Within GGA-PBE, Pb₃CdSn₂Te₆ (Amm2) (-3% biaxial strain in the (100) plane, other dimensions held) is found to have an energy relative to the unstrained cell of 24.78 meV/atom and a mean in-plane stress, positive in tension of -4.104 GPa.
Sr₅Ni₂V₃O₁₄ (P-3m1) was studied in PBE+U, where its formation energy equals -2.5 eV per atom.
Within r²SCAN, NbTiO₄ (I-4m2) is found to have a density of states within about 0.2 eV of the Fermi level of 0.429 states/eV per atom, a spin polarisation near the Fermi level of 78.50 % and a largest spin moment on one atom of 0.454 μB.
GaAlAs₂ (R3m) (-2.4% biaxial strain in the (0001) plane) was studied in PBE+D3(BJ), where its calculated smallest direct gap equals 1.093 eV.
Within GGA-PBE, anti-NiAs-type NbN is found to have a lattice constant a of 2.982 Å, a lattice constant c of 5.566 Å, a density of 8.282 g/cm³ and a mean distance to the nearest neighbour of 2.214 Å. In experiments on it, a = 2.967, c = 5.538 Å (B8_1). In experiments on NbN (hexagonal), the density is 8.4 g/cm³.
Pb₃SSe₂ (I4/mmm) was studied in GGA-PBEsol, where its calculated smallest direct gap equals 0.150 eV.
Within PBE+U, EuCo₄Ni₅In₂ (P4/mbm) is found to have a largest spin moment on one atom of 6.710 μB.
β-FeSO₄ (+2% uniaxial strain along [001]) was studied in MACE-MPA-0 (machine-learned potential), where its volume equals 13 Å³ per atom. When unstrained FeSO4 (Pnma) is measured, the volume is 11.81 Å³/atom (293 K, diffraction).
Within LAK, PbTa₄C₄Sn (P3m1) (remark: doubtful: it includes the strain energy of another functional's geometry) is found to have a formation energy of 0.1 eV per atom.
Within LDA+U, an isolated sheet of NiClI (-1.2% biaxial strain in its plane) (remark: doubtful) is found to have a magnetic moment of 0.7 μB per atom.
Within MACE-MPA-0 (machine-learned potential), CdZn5S5Se (P3m1) (+1% biaxial strain in the (11-20) plane) is found to have an energy relative to the unstrained cell of 1.534 meV/atom and a mean in-plane stress, positive in tension of 1.127 GPa.
Within MACE-MPA-0 (machine-learned potential), Re₃P (I-42m) is found to have a bulk modulus of 372 GPa.
MnTaO2Se2 (Cmmm) was studied in GGA-PBEsol, where its formation energy equals -1.3 eV per atom.
Within rigid-ion Morse (force field), BaSrZr₂O₆ (R3m) (remark: doubtful) is found to have a lowest optical phonon at the zone centre (negative if imaginary) of -68.02 cm⁻¹.
hexagonal Laves phase HfAl₂ (+3% biaxial strain in the (0001) plane) was studied in GGA-PBEsol, where its energy relative to the unstrained cell equals 24.33 meV/atom and its mean in-plane stress, positive in tension equals 7.242 GPa.
SnSi2Ge3 (P3m1) (-1% uniaxial strain along [0001]) was studied in GGA-PBEsol, where its density of states within about 0.2 eV of the Fermi level equals 0.050 states/eV per atom, its energy relative to the unstrained cell equals 1.028 meV/atom and its uniaxial stress, positive in tension equals -1.372 GPa.
CdAg (Pm-3m) was studied in GGA-PBEsol, where its volume equals 18 Å³ per atom. Measurements on CdAg (Pm-3m) find a volume of 18.46 Å³/atom (diffraction).
Within GGA-PBEsol, PtNiAl₂ (P2₁) (-0.8% biaxial strain in the (010) plane) is found to have a lattice constant a of 4.689 Å, a lattice constant b of 4.793 Å, a lattice constant c of 4.693 Å, a density of 9.691 g/cm³, a mean distance to the nearest neighbour of 2.448 Å and a shortest distance from Pt to its first shell of neighbours of 2.475 Å.
SiSSe (P3m1) (on the lattice of GeSSe) was studied in PET-OMat-S+D3(BJ) (machine-learned potential), where its elastic constant C44 equals 9.05 GPa.
Within MACE-MPA-0 (machine-learned potential), CuLi₂Sb (Fm-3m) is found to have a lowest optical phonon at the zone centre (negative if imaginary) of -51.84 cm⁻¹.
Within GGA-PBE, an isolated sheet of WMoS₂Se₂ (+1.6% uniaxial strain along a shortest lattice vector) is found to have an energy relative to the unstrained cell of 2.618 meV/atom and a uniaxial stress, positive in tension of 1.802 N/m.
zinc blende SiGe was studied in AM05 (remark: without LO-TO splitting), where its highest zone-center phonon equals 411 cm⁻¹. In the lab, Si0.5Ge0.5 (diamond-type random alloy, Fd-3m) shows a highest zone-centre phonon of 490 cm⁻¹ (film, 300 K, Raman scattering).
Within GGA-PBEsol, Sn7Si5 (P3m1) (at 1.5 GPa) is found to have a change in volume of -2.587 %.
Within r²SCAN, CdHgZnSe3 (P3m1) (remark: without LO-TO splitting) is found to have a highest zone-center phonon of 216 cm⁻¹.
Li₂NbBiO₆ (R3) (+3% biaxial strain in the (0001) plane) was studied in GGA-PBEsol, where its calculated smallest direct gap equals 1.496 eV.
Within PET-OMat-S (machine-learned potential), SnSi₅C₆ (P3m1) is found to have a bulk modulus of 183 GPa.
Hf2TiMoN4 (P4mm) was studied in r²SCAN, where its calculated band gap equals 0.0 eV.
Within EAM (force field), B2 TiNi (Pm-3m) is found to have a volume of 14 Å³ per atom. In experiments on TiNi (P21/m), the volume is 13.68 Å³/atom (diffraction).
Within GGA-PBEsol, B2 MgAg (Pm-3m) (at 6 GPa) is found to have a density of states within about 0.2 eV of the Fermi level of 0.261 states/eV per atom, a mean Fermi velocity of 13.44 10⁵ m/s and a melting point of 1438 K. In experiments on MgAg (Pm-3m) at ambient pressure, the melting point is 1093 K.
HfPt₂Se₆ (C2/m) was studied in PBE+D3(BJ), where its formation energy equals -0.6 eV per atom.
LuPd₃ (Pm-3m) was studied in WC, where its density of states within about 0.2 eV of the Fermi level equals 0.589 states/eV per atom and its mean Fermi velocity equals 4.028 10⁵ m/s.
2H-WSSe (P63mc) was studied in r2SCAN+D3(BJ)-ATM, where its volume equals 19 Å³ per atom.